How well do first-principles methods describe burpalite (Na2CaZrSi2O7F2)?

Density
- calculated, DFT-r2SCAN: 3.33 g/cm³
- expt.: 3.33 g/cm³ (burpalite)

Volume
- calculated, DFT-r2SCAN: 12.75 Å³/atom
- expt.: 12.78 Å³/atom (diffraction)